[GGA-PBE] AlInSb2 [R3m], pressure: 4 GPa: V/N = 30.7 Å³/atom
[PET-OMat-S (machine-learned potential)] Ni3Fe2 [P-3m1]: V/N = 11.1 Å³/atom
[LDA] Zn2SSe [Amm2]: V/N = 18.9 Å³/atom
[GFN1-xTB (tight binding)] AlB5N6 [Cm], -2.4% isotropic strain within the (100) plane: V/N = 6.5 Å³/atom
[GGA-PBEsol] NbTaO5 [I4mm], pressure: 2 GPa: V/N = 18.6 Å³/atom
[GGA-PBE] In3SbAs2 [P3m1]: V/N = 31.9 Å³/atom
[GGA-PBE] TaZr5C4 [P3m1], pressure: 3 GPa: V/N = 15.1 Å³/atom
[r²SCAN] YSc4N5 [I4/m], +2% biaxial strain in the (110) plane: V/N = 12.4 Å³/atom
[GGA-PBEsol] GaNaSe2 [I4/mcm]: V/N = 22.5 Å³/atom
[rigid-ion Morse (force field)] SnBaGe3O9 [P-6c2], +1.2% isotropic strain within the (10-10) plane: V/N = 16.3 Å³/atom [lab value: unstrained SnBaGe3O9 (P-6c2): volume = 15.04 Å³/atom (diffraction)]
[SevenNet-0+D3(BJ) (machine-learned potential)] AlIn2ScO6 [Cm]: V/N = 12.0 Å³/atom
[PET-OMat-S (machine-learned potential)] rutile PtO2: V/N = 11.3 Å³/atom